DFT results

r2SCAN+rVV10 run on ordered Hf0.5Ti0.5C (space group R-3m) finished: bulk modulus = 254 GPa
r2SCAN run on FeCo7 (space group Fm-3m) finished: bulk modulus = 206 GPa
r2SCAN+rVV10 run on lithium calcium germanate (Li2CaGeO4) (space group I-42m) finished: bulk modulus = 98 GPa
r2SCAN run on Hg3K2Ge2Se8 (space group Aea2) finished: bulk modulus = 17 GPa
r2SCAN run on NaAgPdSe2 (space group Cmc21) finished: bulk modulus = 49 GPa
r2SCAN run on ordered Mg0.5Cd0.5Ag3 (space group Pmm2) finished: bulk modulus = 92 GPa
r2SCAN run on GaNd3O6 (space group Cmc2_1) finished: bulk modulus = 137 GPa
r2SCAN+rVV10 run on CuRb3Se2 (space group R-3c) finished: bulk modulus = 19 GPa
r2SCAN+U run on CrCaP2O7 (space group P-1) finished: bulk modulus = 67 GPa
r2SCAN run on Ni2P (space group P-62m) finished: bulk modulus = 209 GPa
r2SCAN+U run on BaSrNiWO6 (space group F-43m) finished: bulk modulus = 150 GPa
r2SCAN run on erbium stannate (Er2Sn2O7) (space group Fd-3m) finished: bulk modulus = 190 GPa [expt.: bulk modulus 193.5 GPa (powder, ultrasonic resonance)]